Relaxed structures from a DFT study of Y on Si's site in Si2CN4 (Aea2)

They can include metastable forms and reference structures, such as a clean host or a free molecule. Learned potentials proposed many of the starting structures, and made any amorphous part.

A periodic cell (C12N48Si23Y, charge +1, net moment 2 μB), relaxed in HSE06 with forces of up to 0.12 eV/Å left:
84
Lattice="10.9346 0 0 5.4673 -6.963 -7.2743 5.4673 6.963 -7.2743" pbc="T T T"
C 16.31 0.045 -14.313
C 10.751 -0.241 -14.247
N 18.975 1.187 -11.955
N 13.646 -1.208 -11.915
N 19.365 -1.179 -11.896
C 19.16 0.002 -11.936
C 13.621 -0.017 -11.801
N 13.58 1.175 -11.636
Si 7.631 -4.141 -9.761
Si 15.884 -2.716 -9.759
Si 13.176 -4.13 -9.672
Si 10.415 -2.838 -9.717
Si 11.445 2.811 -9.694
Si 16.962 2.85 -9.732
Si 8.734 4.152 -9.694
Si 14.209 4.163 -9.676
C 10.926 -0.013 -9.454
C 16.373 0.071 -9.472
N 10.739 -1.2 -9.441
N 16.106 -1.092 -9.433
N 11.109 1.173 -9.416
N 16.628 1.238 -9.447
N 17.044 -3.772 -9.178
N 11.645 -3.803 -8.963
N 8.899 -3.237 -8.966
N 12.965 3.227 -8.957
N 14.402 -3.175 -8.906
N 7.51 3.193 -8.939
N 10.241 3.785 -8.946
N 15.723 3.774 -8.943
Y 15.849 -4.92 -7.789
Si 11.458 -4.125 -7.275
Si 8.778 -2.819 -7.316
Si 7.698 2.735 -7.295
Si 13.088 2.871 -7.276
Si 15.885 3.889 -7.256
Si 10.36 4.18 -7.28
Si 14.148 -2.687 -7.229
N 13.593 -1.126 -7.077
C 8.157 -0.089 -7.059
C 13.535 0.069 -7.065
N 8.123 1.105 -7.103
N 11.023 -5.731 -7.005
N 7.085 -4.957 -6.977
N 8.184 -1.292 -6.964
N 13.456 1.258 -7.009
N 10.658 5.825 -7.025
N 5.371 5.577 -6.944
N 12.979 -3.788 -6.551
N 10.291 -3.077 -6.545
N 15.596 -3.144 -6.496
N 6.171 2.985 -6.5
N 11.602 3.26 -6.528
N 8.853 3.757 -6.539
N 14.364 3.773 -6.539
N 7.742 -3.989 -6.445
Si 13.147 -4.13 -4.868
Si 4.923 -2.857 -4.874
Si 10.426 -2.735 -4.858
Si 11.447 2.904 -4.85
Si 14.23 4.144 -4.863
Si 8.693 4.155 -4.878
Si 6.026 2.72 -4.791
Si 7.727 -4.186 -4.692
N 10.758 -1.107 -4.567
C 10.891 0.088 -4.617
N 11.005 1.281 -4.601
N 5.314 -1.235 -4.547
C 5.498 -0.059 -4.508
N 5.696 1.125 -4.396
N 13.007 3.189 -4.169
N 10.229 3.927 -4.165
N 6.161 -3.819 -4.104
N 11.634 -3.728 -4.121
N 3.427 -3.216 -4.071
N 8.912 -3.116 -4.076
N 7.553 3.122 -4.079
N 4.812 3.758 -4.122
C 2.705 -0.007 -2.254
N 2.477 1.167 -2.285
N 2.908 -1.186 -2.17
N 8.391 -1.135 -2.147
C 8.322 0.046 -2.098
N 8.346 1.265 -1.946

A periodic cell (C12N48Si23Y, charge -1), relaxed in HSE06 with forces of up to 0.11 eV/Å left:
84
Lattice="10.9346 0 0 5.4673 -6.963 -7.2743 5.4673 6.963 -7.2743" pbc="T T T"
C 16.376 0.046 -14.37
C 10.869 -0.379 -13.734
N 10.739 0.634 -13.114
N 19.283 -1.184 -11.925
N 13.808 -1.127 -11.902
C 19.091 0.001 -11.925
N 18.866 1.176 -11.877
C 13.682 0.068 -11.825
N 13.56 1.253 -11.691
Si 7.707 -4.159 -9.793
Si 13.179 -4.113 -9.711
Si 10.42 -2.783 -9.735
Si 15.925 -2.841 -9.747
Si 16.946 2.782 -9.741
Si 11.466 2.864 -9.743
Si 8.702 4.12 -9.68
Si 14.24 4.167 -9.705
N 10.745 -1.14 -9.505
C 10.93 0.044 -9.524
C 16.438 -0.034 -9.498
N 11.113 1.229 -9.483
N 16.609 1.151 -9.517
N 16.266 -1.215 -9.425
N 17.102 -3.897 -9.214
N 11.664 -3.726 -8.977
N 8.921 -3.202 -8.992
N 12.972 3.247 -8.981
N 15.72 3.696 -8.972
N 10.238 3.799 -8.962
N 14.425 -3.211 -8.93
N 7.507 3.126 -8.948
Si 11.488 -4.099 -7.301
Si 8.736 -2.884 -7.293
Si 14.16 -2.697 -7.283
N 13.51 -1.134 -7.269
Si 7.695 2.751 -7.279
Si 13.136 2.882 -7.309
Si 15.938 4.044 -7.309
Si 10.386 4.182 -7.297
Y 5.717 -4.628 -7.216
C 13.511 0.06 -7.178
N 5.582 5.598 -7.164
N 11.096 -5.733 -7.084
N 8.333 -1.241 -7.073
C 8.246 -0.049 -7.077
N 13.488 1.252 -7.053
N 10.719 5.826 -7.066
N 8.174 1.152 -7.031
N 10.3 -3.112 -6.561
N 11.633 3.256 -6.556
N 8.869 3.806 -6.557
N 14.393 3.807 -6.581
N 7.647 -3.889 -6.508
N 13.001 -3.771 -6.546
N 15.602 -2.876 -6.454
N 6.161 3.01 -6.533
Si 13.136 -4.135 -4.867
Si 10.426 -2.766 -4.879
Si 11.488 2.875 -4.879
Si 8.74 4.213 -4.888
Si 14.243 4.163 -4.911
Si 7.712 -4.091 -4.847
Si 4.886 -2.717 -4.81
Si 6.04 2.812 -4.835
C 10.948 0.054 -4.664
N 11.077 1.245 -4.658
N 10.816 -1.138 -4.619
C 5.449 0.045 -4.406
N 5.704 1.215 -4.417
N 5.194 -1.121 -4.312
N 13.061 3.147 -4.209
N 10.262 3.871 -4.171
N 11.626 -3.754 -4.124
N 6.16 -3.707 -4.138
N 3.404 -3.209 -4.062
N 8.918 -3.096 -4.106
N 7.554 3.224 -4.11
N 4.824 3.829 -4.147
C 2.729 -0.03 -2.206
C 8.272 0.027 -2.179
N 2.622 1.165 -2.207
N 8.092 1.215 -2.169
N 2.824 -1.224 -2.143
N 8.471 -1.152 -2.127

A periodic cell (C12N48Si23Y, charge -1), relaxed in DD-RSH-CAM with forces of up to 0.19 eV/Å left:
84
Lattice="10.9346 0 0 5.4673 -6.963 -7.2743 5.4673 6.963 -7.2743" pbc="T T T"
C 16.38 0.042 -14.385
C 10.856 -0.394 -13.782
N 10.769 0.626 -13.189
N 19.334 -1.169 -11.956
C 19.12 0.005 -11.958
N 13.84 -1.116 -11.924
C 13.68 0.068 -11.855
N 18.879 1.171 -11.92
N 13.529 1.244 -11.737
Si 7.71 -4.149 -9.783
Si 13.184 -4.114 -9.692
Si 10.422 -2.788 -9.719
Si 15.92 -2.842 -9.742
Si 16.939 2.777 -9.729
Si 11.458 2.86 -9.732
Si 8.694 4.128 -9.662
Si 14.231 4.163 -9.69
N 16.247 -1.21 -9.459
N 10.729 -1.136 -9.526
C 10.936 0.038 -9.54
C 16.437 -0.038 -9.524
N 16.628 1.137 -9.544
N 11.141 1.212 -9.502
N 17.117 -3.861 -9.206
N 11.675 -3.714 -8.957
N 8.931 -3.217 -8.971
N 12.951 3.269 -8.963
N 15.695 3.655 -8.954
N 14.438 -3.229 -8.904
N 7.487 3.154 -8.924
N 10.219 3.771 -8.942
Si 11.49 -4.104 -7.289
Si 8.755 -2.868 -7.28
Si 14.15 -2.698 -7.267
N 13.541 -1.124 -7.279
Si 7.695 2.76 -7.264
Si 13.116 2.88 -7.301
Si 15.92 4.006 -7.296
Si 10.38 4.183 -7.288
Y 5.739 -4.59 -7.209
C 13.498 0.061 -7.194
N 5.517 5.568 -7.179
N 11.124 -5.748 -7.1
N 8.4 -1.212 -7.097
C 8.27 -0.033 -7.097
N 8.154 1.156 -7.054
N 13.431 1.244 -7.081
N 10.701 5.833 -7.086
N 14.39 3.759 -6.555
N 7.647 -3.827 -6.479
N 12.985 -3.746 -6.521
N 10.299 -3.139 -6.534
N 6.17 3.021 -6.51
N 11.628 3.272 -6.533
N 8.874 3.795 -6.535
N 15.573 -2.886 -6.419
Si 13.139 -4.135 -4.855
Si 10.427 -2.77 -4.861
Si 11.487 2.872 -4.866
Si 8.734 4.212 -4.872
Si 14.243 4.161 -4.899
Si 7.712 -4.082 -4.834
Si 4.879 -2.712 -4.787
Si 6.04 2.81 -4.818
C 10.957 0.049 -4.674
N 11.119 1.229 -4.67
N 10.793 -1.132 -4.635
C 5.454 0.046 -4.422
N 5.74 1.201 -4.441
N 5.171 -1.105 -4.331
N 13.045 3.181 -4.187
N 10.245 3.837 -4.154
N 6.167 -3.685 -4.117
N 11.635 -3.743 -4.104
N 8.928 -3.12 -4.082
N 7.542 3.242 -4.085
N 4.809 3.797 -4.123
N 3.406 -3.219 -4.036
N 8.489 -1.144 -2.155
C 2.731 -0.022 -2.218
C 8.272 0.026 -2.199
N 2.605 1.165 -2.234
N 8.07 1.203 -2.19
N 2.847 -1.207 -2.147
